{"formula": "wurtzite InN", "case": "(112̄0) face, film 7.1 angstroms in thickness", "xc": "DFT-HSE06", "ionisation energy [eV]": 5.91}
{"formula": "MgZnO2", "sg": "R-3m", "case": "(11-20) surface, 4.6 Å film", "xc": "DFT-PBE", "ionisation energy [eV]": 4.35}
{"formula": "InSc₂N₃", "sg": "Immm, #71", "case": "(010) face, film 6.8 angstroms in thickness", "xc": "DFT (LDA)", "ionisation energy [eV]": 4.45}
{"formula": "diamond cubic Si", "sg": "Fd-3m", "case": "(110) surface, 9.6 Å film, hydrogen-capped", "xc": "DFT-PBEsol", "ionisation energy [eV]": 4.67}
{"formula": "CsRbSnF₆", "sg": "P3m1, #156", "case": "(112̄0) face, film 6.2 angstroms in thickness", "xc": "revPBE", "ionisation energy [eV]": 7.47}
{"formula": "orthorhombic tridymite (SiO₂)", "sg": "C222₁, #20", "case": "(110) face, film 13.2 angstroms in thickness", "xc": "BLYP", "ionisation energy [eV]": 6.26, "expt.": "SiO2 (amorphous): ionisation energy = 9.4 eV"}
{"formula": "HfO2", "sg": "P42/nmc", "case": "(100) surface, 7.2 Å film", "xc": "DFT-PBE", "ionisation energy [eV]": 5.83}
{"formula": "WZ InP", "case": "(112̄0) face, film 8.4 angstroms in thickness", "xc": "HSE06@PBE", "ionisation energy [eV]": 5.77, "expt.": "InP (F-43m): ionisation energy = 5.7 eV (sum of gap and electron affinity)"}
{"formula": "GaAlN₂", "sg": "P3m1, #156", "case": "(112̄0) face, film 9.4 angstroms in thickness", "xc": "DFT-PBE", "ionisation energy [eV]": 5.82}
{"formula": "1T-HfS2", "sg": "P-3m1", "case": "sheet, 2 layers", "xc": "DFT (LDA)", "ionisation energy [eV]": 6.47}
{"formula": "Ga₄AlAs₅", "sg": "Cm, #8", "case": "(112̄0) face, film 4.0 angstroms in thickness", "xc": "DFT-PBEsol", "ionisation energy [eV]": 5.33}
{"formula": "LiGaS₂", "sg": "R3m, #160", "case": "(112̄0) face, film 9.0 angstroms in thickness", "xc": "DFT-r2SCAN", "ionisation energy [eV]": 6.23}
{"formula": "Bi₂PCl₂I", "sg": "Pmn2₁, #31", "case": "two-dimensional crystal, 2-layer stack", "xc": "DFT (LDA)", "ionisation energy [eV]": 5.33}
{"formula": "Sn3Se2S4", "sg": "P-1", "case": "sheet, 2 layers", "xc": "r²SCAN+D3(BJ)-ATM", "ionisation energy [eV]": 6.72}
{"formula": "MgGeO3", "sg": "C2/m", "case": "(100) surface, 12.4 Å film", "xc": "revPBE", "ionisation energy [eV]": 7.64}
{"formula": "HgTe", "case": "(110)-oriented film, ~14 Å thick, outermost Te replaced by S", "xc": "DFT-PBE", "ionisation energy [eV]": 5.24}
{"formula": "GaAlPSb", "sg": "R3m, #160", "case": "(112̄0) face, film 6.1 angstroms in thickness", "xc": "DFT-PBE", "ionisation energy [eV]": 5.02}
{"formula": "LiNbO3", "sg": "C2/c", "case": "(001) surface, 14.7 Å film", "xc": "DFT-PBEsol", "ionisation energy [eV]": 6.24}
{"formula": "TiWO5", "sg": "Pmn21", "case": "(100) surface, 5.7 Å film", "xc": "DFT-PBEsol", "ionisation energy [eV]": 7.05}
{"formula": "InGaP2", "sg": "P3m1", "case": "(11-20) surface, 10.0 Å film", "xc": "DFT-PBEsol", "ionisation energy [eV]": 5.30}
{"formula": "K₄BePAs", "sg": "R3m, #160", "case": "(112̄0) face, film 11.3 angstroms in thickness", "xc": "DFT (LDA)", "ionisation energy [eV]": 2.41}
{"formula": "ZnO", "case": "(100)-oriented film, ~11 Å thick, outermost Zn replaced by Cd", "xc": "rev-vdW-DF2", "ionisation energy [eV]": 5.80}
{"formula": "Sn₃TeSe₅", "case": "two-dimensional crystal", "xc": "DFT-PBEsol", "remark": "doubtful", "ionisation energy [eV]": 5.66}
{"formula": "theta-Al₂O₃", "case": "(100) face, film 5.8 angstroms in thickness", "xc": "PW91", "ionisation energy [eV]": 7.18}
{"formula": "fluorite CeO₂", "case": "(111) face, film 9.5 angstroms in thickness", "xc": "HSEsol", "ionisation energy [eV]": 7.27, "expt.": "CeO2 (Fm-3m): ionisation energy = 7.7 eV (film, (111) face, photoelectron spectroscopy)"}
{"formula": "Pb5SeTe4", "sg": "I4/mmm", "case": "(110) surface, 9.6 Å film", "xc": "DFT-PBEsol", "ionisation energy [eV]": 4.51}
{"formula": "rhombohedral WS₂", "case": "two-dimensional crystal, 1-layer slab", "xc": "DFT (LDA)", "ionisation energy [eV]": 5.67, "expt.": "WS2 (R3m): ionisation energy = 5.74 eV (film, 1 layer)"}
{"formula": "SnGeSe₂", "sg": "Pmc2₁, #26", "case": "two-dimensional crystal, 3-layer stack", "xc": "PBE0@PBE", "remark": "doubtful", "ionisation energy [eV]": 5.38}
{"formula": "SnSi₂CGe₂", "sg": "Imm2, #44", "case": "(100) face, film 3.8 angstroms in thickness", "xc": "DFT-PBEsol", "ionisation energy [eV]": 4.94}
{"formula": "frohbergite (FeTe₂)", "case": "(001) face, film 9.7 angstroms in thickness", "xc": "DFT-r2SCAN", "remark": "doubtful", "ionisation energy [eV]": 4.89}
{"formula": "BiSb₃Te₆", "sg": "Cm, #8", "case": "two-dimensional crystal, 1-layer slab", "xc": "DFT (LDA)", "remark": "doubtful", "ionisation energy [eV]": 4.39}
{"formula": "B1 PbTe", "case": "(001) face, film 16.1 angstroms in thickness", "xc": "WC", "ionisation energy [eV]": 4.54, "expt.": "PbTe (Fm-3m): ionisation energy = 5 eV (sum of gap and electron affinity)"}